Simulation summary

Compound & Space group & Case & lab value & Functional & Remark & Result \\
\hline
AsGaInP & #8 & +1.5% axial strain in the [010] direction & - & PET-OMAD-S (machine-learned potential) & - & energy relative to the unstrained cell 1.393 meV/atom; uniaxial stress, positive in tension 1.240 GPa \\
HfO6RuSr2 & #87 & uniaxial [100] strain of +2.4%, laterally clamped & - & PBEsol & - & mean distance to the nearest neighbour 2.123 Å; shortest distance from Hf to its first shell of neighbours 2.044 Å; longest distance from Hf to its first shell of neighbours 2.064 Å \\
HfN3TiV & #156 & (11-20) biaxial strain, ε = +1.6% & - & SevenNet-l3i5 (machine-learned potential) & - & energy relative to the unstrained cell 4.775 meV/atom; mean in-plane stress, positive in tension 4.806 GPa \\
AlInO6Sc2 & #146 & - & - & MACE-MPA-0 (machine-learned potential) & - & elastic constant C44 83.70 GPa; Poisson's ratio (Hill average) 0.292; longitudinal speed of sound in a polycrystal 7.710 km/s; transverse speed of sound in a polycrystal 4.177 km/s; elastic Debye temperature 617.1 K \\
InO3Sc & #221 & with the lattice vectors of InAlO3 & - & PBE & - & density of states within about 0.2 eV of the Fermi level 0.333 states/eV per atom \\
Al2LaO6Sc & #14 & - & - & PBE & - & calculated band gap 3.8 eV \\
CSi & #156 & +1% axial strain in the [0001] direction & unstrained CSi (cubic, F-43m): smallest direct gap = 6.0 eV (300 K) & GW (G0W0@PBE) & - & calculated smallest direct gap 3.801 eV \\
Ge3O8Si & #71 & - & - & PBE & - & hole mass (harmonic mean over directions) 1.299 m_e \\
Br4CdSn & #12 & - & - & optB88-vdW & doubtful: it includes the strain energy of another functional's geometry & formation energy -1.1 eV/atom \\
AsFeS & #14 & - & volume = 14.62 Å³/atom (diffraction) & PBEsol & - & volume 14 Å³/atom \\
Sn6Ge3Si & R3m & +1.6% biaxial strain in the (0001) plane, other dimensions held & - & PBE+SOC & - & density of states within about 0.2 eV of the Fermi level 0.125 states/eV per atom \\
CdSSe4Zn4 & #44 & - & - & PBEsol & doubtful & static dielectric constant 10 \\
CuPt-ordered As2GaIn & - & - & Ga0.5In0.5As (alloy, F-43m): band gap = 0.72 eV (polycrystal, 300 K, direct, n = 5e16 to 2.5e18 cm-3, photoconductivity) & r²SCANh & - & calculated band gap 0.3 eV \\
O8Si3Sn & #115 & - & - & rigid-ion Morse (force field) & - & volume 20 Å³/atom \\
Mo2Nb2SSe7 & #156 & (0001) biaxial strain, ε = +1% & - & PBE+D3(BJ) & doubtful & density of states within about 0.4 eV of the Fermi level 0.382 states/eV per atom \\
AgCu3Pt2 & #6 & with the lattice vectors of Ni2AgCu3 & - & revPBE & - & calculated band gap 0.0 eV \\
MnS2 & #205 & magnetic moments reversed on every other (001) plane & - & PBEsol & - & net magnetic moment 0.0 μB/atom \\
monoclinic HNaO & #11 & +3% axial strain in the [010] direction & unstrained HNaO (Cmcm): density = 2.03 g/cm³ & PBEsol & - & lattice constant a 3.394 Å; lattice constant b 3.481 Å; lattice constant c 5.653 Å; density 2.078 g/cm³; mean distance to the nearest neighbour 1.423 Å; shortest distance from Na to its first shell of neighbours 2.303 Å \\
Nb2SSe3 & #187 & +1.5% biaxial strain parallel to (0001), zero out-of-plane strain & - & PBE+D3(BJ) & - & mean distance to the nearest neighbour 2.564 Å; shortest distance from Se to its first shell of neighbours 2.601 Å; longest distance from Se to its first shell of neighbours 2.621 Å \\
CrFe3 & #123 & - & - & PBE & doubtful & net magnetic moment 1.1 μB/atom \\
AgGaS2 & #187 & - & AgGaS2 (I-42d): formation enthalpy = -302.8 kJ/mol (298 K, EMF) & r²SCAN+rVV10 & doubtful: it includes the strain energy of another functional's geometry & formation energy -0.2 eV/atom \\
rhombohedral Bi2Se3 & #166 & - & volume = 28.38 Å³/atom (diffraction) & SevenNet-l3i5+D3(BJ) (machine-learned potential) & - & volume 28 Å³/atom \\
Sb2Se2Te & - & sheet, +3% biaxial strain in its plane & - & rev-vdW-DF2 & doubtful & electron affinity 4.0 eV \\
O4SiTi & #65 & (010) biaxial strain, ε = -2.25% & - & PBEsol & - & volume 9 Å³/atom \\